DFT results

When TiNbB2 (Amm2) is calculated with DFT (LDA) (remark: doubtful: it includes the strain energy of another functional's geometry), the formation energy is -0.9 eV/atom. We ran DFT (r2SCAN) on a (100) film of sodium zinc antimonide (NaZnSb) (approximately 11 Å thick, with Li on the outermost Na sites) and found that its electron affinity χ is 3.9 eV. We ran DFT (PBEsol) on a substitutional arsenic impurity at the selenium site in Cd2ZnSeTe2 (P3m1) (1-in-4 replacement) and found that its lattice constant a is 4.371 Å, its unit-cell parameter c is 10.87 Å, its doped-site bond distance d_avg, averaged over the 4 nearest neighbours is 2.568 Å and its volume change per atom is -0.570 %. We ran DFT (PBE) on K4Na2Al2As3P (Cm) and found that its polycrystalline transverse sound velocity is 2.395 km s⁻¹ and its θ_D from the mean sound velocity is 261.8 K. When Sr4PdPb(100) (Pmn2_1) (film 10.7 angstroms in thickness) is calculated with vdW-DF-cx, the vacuum work function is 1.3 eV. We ran DFT (PBEsol) on the (010) surface of FeB-type HfSi (Pnma) (9.4 Å film) and found that its surface energy is 2.1 J m⁻². We ran r²SCAN+rVV10 on a sheet of In4Se3S (Pm) (1 ML) (remark: doubtful) and found that its directional harmonic mean hole mass ⟨1/m_h*⟩⁻¹ is 3.062 m_0. When MnCoPdNi (Pmm2) is calculated with MACE-MPA-0 (machine-learned potential), the formation energy is 0.0 eV/atom. When Ga2ScAlO6 (R3) is calculated with DFT (PBEsol), the formation energy referenced to the R32 phases of GaAlO3 and GaScO3 is 2.860 meV per atom. When a neutral indium vacancy in InGaS3 (R3c) (30-atom supercell) is calculated with DFT (PBE), the mean radial displacement of the defect's first coordination shell (positive outward) is -0.077 Å and the max. displacement of host atoms is 0.795 Å. When the (110) surface of NbCoPb (F-43m) (4.2 Å film) is calculated with DFT (PBEsol), the surface energy is 1.8 J m⁻². We ran DFT (r2SCAN) on a neutral mercury vacancy (site 2 of 3) in Hg4TiGeSe8 (C2) (28 atoms per supercell, pure elements as reference) and found that its formation energy E_f is 1.6 eV. When Bi substituting for Sn in SnSi2O6 (C2) (1 in 4) is calculated with DFT (PBEsol), the substitution energy E_sub is 2.4 eV. We ran revPBE+D3 on Na9SbP2 (Immm) and found that its atomic volume is 23 Å³ per atom. When the (010) surface of TiO2-II (Pbcn) (8.4 Å film) is calculated with MACE-MPA-0 (machine-learned potential), the surface energy is 0.7 J m⁻². Experimentally, TiO2 (rutile, P42/mnm) has a mean surface energy of 2.2 J/m² (surface enthalpy). We ran MACE-MPA-0 (machine-learned potential) on SiGe2N4 (P2_1/m) and found that its atomic volume is 12 Å³ per atom. When a neutral germanium vacancy in GeSi7 (Pm) (supercell of 32 atoms, under germanium-rich conditions) is calculated with SevenNet-0 (machine-learned potential), the formation energy E_f is 2.3 eV. We ran MACE-MPA-0 (machine-learned potential) on a substitutional magnesium impurity at the gold site in sodium tetrafluoroaurate (NaAuF4) (I4/mcm) (1-in-4 replacement) and found that its substitution energy E_sub is -5.4 eV. When SnPb2CdZnSe5 (Cm) is calculated with DFT (PBE), the Pb–neighbour distance averaged over the 6 closest atoms is 3.105 Å and the Sn–neighbour distance averaged over the 6 closest atoms is 3.081 Å. When zinc blende indium(III) phosphide(110) (F-43m) (film 6.2 angstroms in thickness) is calculated with DFT (PBEsol), the IP is 5.2 eV. Experimentally, the (110) surface of InP (F-43m) has an ionisation energy of 5.85 eV ((110) face, photoemission). We ran DFT (LDA) on the (100) face of silicon (Si) (C2/m) (10.4-Å-thick slab passivated with hydrogen) and found that its calculated lowest direct bandgap is 1.110 eV. In the lab, bulk Si (diamond, Fd-3m) shows a smallest direct gap of 3.4 eV (approximate). We ran DFT (LDA) on BaCuP (P6_3/mmc) and found that its formation energy is -0.8 eV/atom. When Pt3ZnSO5 (Pm) is calculated with WC (remark: doubtful: it includes the strain energy of another functional's geometry), the formation energy is -0.8 eV/atom. When cubic STO (Pm-3m) is calculated with DFT (PBE), the bulk modulus K is 171 GPa. In experiments on it, the bulk modulus is 174 GPa (perovskite, isotropic aggregate). We ran PET-OMAD-S (machine-learned potential) on Li4AlGa3C4 (P-43m) and found that its bulk modulus K is 130 GPa. We ran LDA (VWN) on a sheet of MnZnBr4 (P2/m) (thickness of 2 layers) and found that its magnetic moment is 0.8 Bohr magnetons per atom. We ran DFT (LDA) on Sr2TiMnO6 (I4/m) and found that its lattice constant a is 5.363 Å and its unit-cell parameter c is 7.584 Å. We ran DFT (PBEsol) on CeFeSi(100) (P4/nmm) (film 4.0 angstroms in thickness) and found that its average nearest-neighbour interatomic distance is 2.175 Å, its geometric slab thickness excluding atomic radii is 2.209 Å and its separation of the closest pair of atoms is 2.131 Å. We ran PBE+D3(BJ) on the (100) surface of ε-Cu3Sn (Pmmn) (8.5 Å film) (remark: doubtful: it includes the strain energy of another functional's geometry) and found that its surface energy is 1.5 J m⁻². When a substitutional vanadium impurity at the tin site in TiSnS4 (P3m1) (1-in-4 replacement) is calculated with PBE+D3(BJ) (remark: doubtful), the total spin moment per cell is 0.985 μ_B. When Ge2SiC (P3m1) is calculated with DFT (PBEsol), the DOS near E_F (about ±0.4 eV) is 0.196 states/eV per atom. We ran DFT (PBEsol) on chalcopyrite CuGaSe2 (I-42d) and found that its lattice constant a is 5.590 Å and its unit-cell parameter c is 11.12 Å. When CuGaSe2 (I-42d) is measured, a = 5.607, c = 10.99 Å (chalcopyrite).